First-principles data

Ni2SiO4 in Fd-3m
functional: r2SCAN+U
pressure coefficient of the highest zone-center phonon frequency: 4.35 cm⁻¹ per GPa
−∂ln ω/∂ln V of the highest-frequency phonon at Γ: 1.17
pressure slope dν/dP of the highest-wavenumber Raman band: 4.35 cm⁻¹ per GPa
lowest mode Grüneisen parameter among Γ-point phonons above 50 cm⁻¹: 0.70
B (hydrostatic compression): 225 GPa
highest zone-centre vibrational wavenumber excluding the longitudinal-optical (LO) shift: 838 1/cm
measured: highest zone-centre phonon = 849 cm⁻¹ (spinel, Raman)